Calculated properties

hexagonal LuAu2 intermetallic (P6/mmm), +2.4% axial strain in the [0001] direction
functional: r2SCAN
remark: doubtful
energy relative to the unstrained cell: 3.936 meV/atom

trigonal PbSn2Te3 (lead tin telluride) (P-3m1)
functional: PBEsol
lowest optical phonon at the zone centre (negative if imaginary): 27.62 cm⁻¹

cubic CoSn intermetallic (Pm-3m)
functional: r2SCAN
density of states within about 0.2 eV of the Fermi level: 0.297 states/eV per atom
mean Fermi velocity: 6.458 10⁵ m/s
spin polarisation near the Fermi level: 40.91 %
largest spin moment on one atom: 1.090 μB

orthorhombic YInHf2O7 (yttrium indium hafnium oxide) (Imma)
functional: r2SCAN
volume: 12.8 Å³/atom

MnRh (Pm-3m)
functional: PBEsol
density of states within about 0.2 eV of the Fermi level: 0.778 states/eV per atom
mean Fermi velocity: 4.142 10⁵ m/s
spin polarisation near the Fermi level: 76.75 %
shear modulus (Hill average): 92.85 GPa
Young's modulus (Hill average): 242.1 GPa
elastic constant C11: 288.3 GPa

cubic NbVCl6 (niobium vanadium chloride) (Fm-3m)
functional: MS0
formation energy: -1.28 eV/atom

rhombohedral MnFe3Si4 (manganese iron silicide) (R3), -0.8% (0001) biaxial strain
functional: PBEsol
remark: doubtful: the smearing may have much effect on the result
largest spin moment on one atom: 0.495 μB

monoclinic YLuCu2Te4 (yttrium lutetium copper telluride) (P2/m)
functional: HSE06
onset of strong absorption (10 per μm): 2.099 eV
reflectance at 589 nm: 37.76 %
refractive index at 589 nm: 4.129
extinction coefficient at 589 nm: 0.481
refractive index at 193 nm: 2.103
extinction coefficient at 193 nm: 1.930

monoclinic As2OS2 (C2/m)
functional: rev-vdW-DF2
volume: 18.9 Å³/atom

MgCd2ZnS4 (P-42m), on the lattice of MgCd2ZnSe4
functional: GAM
bulk modulus: 23 GPa

beta-Cu3Ti
functional: BEEF-vdW
volume: 13.3 Å³/atom

trigonal Mo2TiS2Se4 (P-3m1)
functional: optPBE-vdW
volume: 20.8 Å³/atom

orthorhombic Cs2PdO2 (cesium palladium oxide) (Immm), at the lattice parameters of Rb2PdO2
functional: r2SCANh
calculated smallest direct gap: 2.570 eV

monoclinic Y3Lu3Ta2O14 (yttrium lutetium tantalum oxide) (C2), strained +2.4% in shear between [010] and [001]
functional: r2SCAN
hole mass (harmonic mean over directions): 1.789 m_e
energy relative to the unstrained cell: 2.370 meV/atom
shear stress: 2.425 GPa

Y2O (P-3m1), on the lattice of Sc2O
functional: BLYP
calculated band gap: 0.00 eV

monoclinic Ta2Nb4FeIr intermetallic (Pm)
functional: PBEsol
formation energy: -0.25 eV/atom

AuCl3 (P21/c), -0.5% uniaxial strain along [100]
functional: HSE06+D3
calculated smallest direct gap: 2.696 eV
energy relative to the unstrained cell: 0.113 meV/atom
uniaxial stress, positive in tension: -0.030 GPa

Hf4Se5S3 (Pm), Pm order with 54% unlike pairs
functional: rVV10
calculated band gap: 0.40 eV

NaNi2Ga (P63/mmc)
functional: PBEsol
lowest optical phonon at the zone centre (negative if imaginary): 27.48 cm⁻¹

rhombohedral Be2HgZn2Se5 (beryllium mercury zinc selenide) (R3m), +1.5% axial strain in the [11-20] direction
functional: PBEsol
hole mass (harmonic mean over directions): 0.350 m_e
energy relative to the unstrained cell: 1.031 meV/atom
uniaxial stress, positive in tension: 1.065 GPa

BaCu2Se2 (Pnma)
functional: HSE06
onset of strong absorption (10 per μm): 2.816 eV
reflectance at 589 nm: 25.97 %
refractive index at 589 nm: 3.072
extinction coefficient at 589 nm: 0.136
refractive index at 193 nm: 2.072
extinction coefficient at 193 nm: 1.442

BiMnO3 (C2/c), spins alternating (100) planes
functional: AM05
net magnetic moment: 0.20 μB/atom
experiment: BiMnO3 (monoclinic distorted perovskite, C2/c): saturation moment per atom 0.784 μB (magnetization)

cubic palladium diselenide (Pa-3), +2% axial strain in the [010] direction
functional: MACE-MPA-0 (machine-learned potential)
energy relative to the unstrained cell: 1.183 meV/atom
uniaxial stress, positive in tension: 0.844 GPa

MgAu2CoC (P4/mmm)
functional: HSE06
remark: doubtful: the run may have ended in a false, metastable or unconverged electronic or spin state
lowest optical phonon at the zone centre (negative if imaginary): -50.50 cm⁻¹